First-principles data

Calculations on yavapaiite-type BaO8P2Sn with PBE yield a cell volume per atom of 14.7 Å³/atom. As measured, BaO8P2Sn (C2/m) has a volume of 14.13 Å³/atom (293 K, diffraction).

With LAK, we obtain for rhombohedral N2TiZr in R-3m a N(E) within ~0.2 eV of EF of 0.392 states/eV per atom and an average Fermi velocity of 6.776 10⁵ m/s.

Calculations on NiPtGeSi in Pmn21 with r2SCAN yield a N(E) within ~0.2 eV of EF of 0.298 states/eV per atom.

Calculations on hexagonal PtSn (-1% uniaxial strain along [11-20]) with PBEsol (remark: without LO-TO splitting) yield a maximum zone-center phonon frequency (no LO-TO splitting) of 190 1/cm.